We ran r2SCAN on MoAlB MAB phase (pressure: 5 GPa) and found that its longest Al bond length in the first coordination shell is 2.290 Å and its volumetric strain is -2.105 %.

When HfSi5C6 (space group P3m1) is calculated with r2SCAN, the volumetric mass density is 4.830 g cm⁻³, the nearest-neighbor distance averaged over all atoms is 1.911 Å, the a is 3.143 Å, the c is 15.71 Å and the average nearest-neighbor distance at the 4-coordinate Hf site is 2.101 Å.

We ran PBE+D3(BJ) on Nb2Se3Te (space group P3m1) (+1% biaxial strain in the (0001) plane) and found that its volume per atom is 22 Å³ per atom.

When K4ZnCSe (space group R3m) ((0001) plane strained biaxially by -1%) is calculated with PBE, the strain energy is 0.748 meV/atom and the mean in-plane stress (negative in compression) is -0.384 GPa.

When Mg2AuAg (space group Fm-3m) ((111) plane strained biaxially by -3%) is calculated with LDA (remark: doubtful), the strain energy is 20.34 meV/atom.

When WVSiN (space group Pmm2) is calculated with SevenNet-0 (machine-learned potential), the ΔE_f is -0.4 eV per atom.

When Cu2Te (space group Fm-3m) (at 6 GPa) is calculated with PW91+SOC (remark: doubtful), the DOS within ~0.2 eV of E_F is 0.046 states/eV per atom.

We ran PBEsol on TlAlF4 (space group C2/c) and found that its volume per atom is 14 Å³ per atom. In the lab, TlAlF4 (P4/mmm) shows a volume of 14.23 Å³/atom (diffraction).

When Ba3SrTa2O9 (space group P-3m1) is calculated with PBEsol, the a is 5.943 Å, the c is 7.575 Å, the volumetric mass density is 7.207 g cm⁻³, the nearest-neighbor distance averaged over all atoms is 2.180 Å, the shortest Ba nearest-neighbour distance is 2.901 Å and the longest Ba bond length in the first coordination shell is 2.974 Å. Measurements on Ba3SrTa2O9 (P-3m1) find a = 5.95, c = 7.47 Å (powder).

We ran PBE0@PBE on Ba3WO6 (space group R-3) ((0001) biaxial strain, ε_∥ = +1.6%, ε_⊥ = 0) and found that its calculated bandgap energy is 5.4 eV.

When Co10Rh5Ni (space group Pm) is calculated with PBEsol, the DOS within ~0.4 eV of E_F is 1.185 states/eV per atom, the spin polarization P close to the Fermi level is -15.27 % and the maximum site-projected spin moment is 1.773 μ_B.

When wolframite-type ScTaO4 ((100) plane strained biaxially by -0.8%) is calculated with PET-OMat-S (machine-learned potential), the volume per atom is 12 Å³ per atom.

When GeSi2N4 (space group Pm) ((100) plane strained biaxially by -2%) is calculated with GFN1-xTB (tight binding), the average electron effective mass is 0.83 m0.

When SCl (space group Aea2) is calculated with HSE06@PBE, the calculated direct band gap is 3.753 eV.

We ran PBE on RhCo (space group P-6m2) (+2% biaxial strain in the (0001) plane) and found that its DOS within ~0.2 eV of E_F is 1.185 states/eV per atom, its average Fermi velocity is 3.362 10⁵ m/s, its spin polarization P close to the Fermi level is -6.65 % and its maximum site-projected spin moment is 1.926 μ_B.

We ran PBEsol on EuCa (space group P4/mmm) (remark: not the ground state) and found that its average Fermi velocity is 2.204 10⁵ m/s and its maximum site-projected spin moment is 6.700 μ_B.